Calculated properties

RaBaBi [I4/mmm], wavelength: 633, thickness: 10 by r2SCAN+rVV10, from the optical spectrum => intraband plasma energy ħω_p 1.72 eV
PtCdSb [F-43m] by anisotropic Eliashberg theory in PBEsol => superconducting transition temperature from anisotropic Eliashberg theory 0.2 K
CsCdP [Cmcm, #63] by hybrid DFT (HSE06) => total magnetic moment per atom 0.00 μB/atom
AgSn3SbTe5 [R3m] by r2SCAN+rVV10 => ΔH_f -0.20 eV/atom
L12 MgAg3 [Pm-3m] by DFT (PBEsol) => electrical resistivity at 300 K 3.0 uOhm cm
Zr5Sn3Si [P63/mcm] by DFT (r2SCAN) => mean atomic volume 21.3 Å³/atom
SrNiInSn3 [Cmcm] by DFT (r2SCAN) => density 7.04 g/cc, cohesive energy (E_coh) 3.44 eV/atom, total DOS at the Fermi energy 0.403 per eV per atom
La3GaN [Pm-3m] by DFT (PBEsol) => density 6.66 g/cc, total DOS at the Fermi energy 0.51 per eV per atom
CsGaTe2 [C2/c, #15] by r2SCAN, of the electrons alone, at long wavelengths => linear birefringence 0.335, n 2.287
Ca2La3Ge3 [P6_3/mcm, #193] by r2SCAN+rVV10 => majority-minus-minority spin polarisation of the current 35 %, rms Fermi velocity 3.38 10⁵ m/s, smallest unscreened plasma frequency for any polarisation direction 1.17 eV, bulk resistivity times mean free path, ρ_0λ 116.9 10⁻¹⁶ Ω m², minimum ρλ over the transport axes 112.4 10⁻¹⁶ Ω m², ρλ along the worst axis 119.2 10⁻¹⁶ Ω m²
rhombohedral chromium sesquiselenide [R-3, #148] by DFT (r2SCAN) => mean atomic volume 20.5 Å³/atom; vs expt.: volume 19.49 Å³/atom (diffraction)
Mg2Ru2Sn [I4/mmm, #139] by DFT (r2SCAN) => ΔH_f -0.09 eV/atom
GeAsTe2I [P3m1] by r2SCAN+rVV10 => total magnetic moment per atom 0.00 μB/atom
LuCo3B2 [P6/mmm] by DFT (r2SCAN) => total magnetic moment per atom 0.05 μB/atom
CdAlBO4 [I-4, #82] by hybrid DFT (HSE06) => computed direct gap E_g^dir 5.31 eV
NaAlSe2 [Fdd2, #43] by r2SCAN+rVV10 => low-frequency dielectric constant 8.5
K2SiSb2 [Ibam] by r2SCAN, of the electrons alone, at long wavelengths => linear birefringence 0.810, n 2.655
CaYAl2Si2 [P-6m2, #187] by DFT (r2SCAN) => mean atomic volume 21.2 Å³/atom
Bi3TeBr7 [R3m] by HSE06 with spin-orbit coupling => HSE06 valence-band-edge Rashba constant 0.61 eV Å, overall single-axis fraction of the CBM spin texture (HSE06) 50 %, offset of the smallest direct gap above the band gap from the HSE06 hybrid functional with spin-orbit interaction 0.06 eV, overall proportion of VBM spin polarization along one axis from HSE06 50 %, valley splitting at the valence band maximum (HSE06) 0.000 meV
KPdH4 [Cmmm, #65] by r2SCAN+rVV10 => total magnetic moment per atom 0.00 μB/atom
CaCl2F8 [P4/mcc] by DFT (r2SCAN) => mean atomic volume 15.7 Å³/atom
GeP [P4/mmm] by DFT (r2SCAN) => mean atomic volume 17.9 Å³/atom; vs expt.: GeP (C2/m): volume 20.75 Å³/atom (90 K, diffraction)
CsCl-type potassium fluoride by r2SCAN, of the electrons alone, at long wavelengths => linear birefringence 0.000, n 1.459; vs expt.: KF (rock-salt, Fm-3m): refractive index 1.362 (at 589 nm, natural crystals)
SrGaSi [P-6m2] by anisotropic Eliashberg theory in PBEsol => superconducting transition temperature from anisotropic Eliashberg theory 7.6 K
magnesium dicarbide [P4_2/mnm, #136] by DFT (r2SCAN) => ΔH_f 0.31 eV/atom; vs expt.: formation enthalpy 21 kcal/mol (298 K)
SrSbSeF [C2/m, #12], wavelength: 1042, thickness: 10 by DFT (r2SCAN) => flat-surface solar absorptance 50 %, daylight transmittance at a film thickness of 10 nm 78 %, width of the energy window where the principal components of Re ε differ in sign 1.01 eV, difference in reflectivity between polarization directions at a wavelength of 1042 nm 69 points
NbTc [Pm-3m, #221] by DFT (r2SCAN) => total magnetic moment per atom 0.00 μB/atom
cupric selenide [F-43m, #216] by DFT (PBEsol) => electrical resistivity at 300 K 19.4 uOhm cm
Rb2Na4Zn2O5 [C2/m] by DFT (r2SCAN) => mean atomic volume 16.9 Å³/atom
BaCu2Ge2 [I4/mmm] by anisotropic Eliashberg theory in PBEsol => superconducting transition temperature from anisotropic Eliashberg theory 0.6 K
MgSn2P2 [R-3m] by HSE06+D3 => ΔH_f -0.29 eV/atom
RaSn2P2 [I4_1/amd, #141] by DFT (r2SCAN) => ΔH_f -0.48 eV/atom